Simulation summary

Formula & Symmetry & Case & Functional & Mean atomic volume [Å³ per atom] & lab value \\
\hline
Ti3VO6 & R3 & +0.75% uniaxial strain along [11-20] & MACE-MPA-0 (machine-learned potential) & 10.7 & - \\
cobaltous oxide & R3m, No. 160 & -2% biaxial strain in the (0001) plane & MACE-MPA-0 (machine-learned potential) & 12.0 & unstrained CoO (Fm-3m): volume = 9.65 Å³/atom (diffraction) \\
Cu6RuPdN2 & P4/mmm & - & SevenNet-l3i5 (machine-learned potential) & 11.6 & - \\
FeO$_{6}$RbV & Imma, No. 74 & - & PET-OMat-S (machine-learned potential) & 13.7 & - \\
GeSi$_{4}$Sn$_{3}$ & P$\bar{4}$3m, No. 215 & - & PBEsol & 25.5 & - \\
GaTi & P4/nmm, No. 129 & - & LDA & 15.5 & - \\
cesium strontium iodide & Cm, No. 8 & - & LDA & 48.0 & - \\
AlCu$_{6}$Ga & Pmm2, No. 25 & - & PBE & 12.6 & - \\
LaAlO3 & I4/mcm & - & PET-OMat-S (machine-learned potential) & 11.1 & LaAlO3 (Pm-3m): volume = 11.08 Å³/atom (diffraction) \\
W2S3Se & Cm & at 2 GPa & PBE+D3(BJ) & 17.4 & - \\
diindium monoxide & Pn$\bar{3}$m, No. 224 & - & revPBE & 24.1 & - \\
Eu2NiGa12 & P4/nbm & - & PBE+U & 19.8 & - \\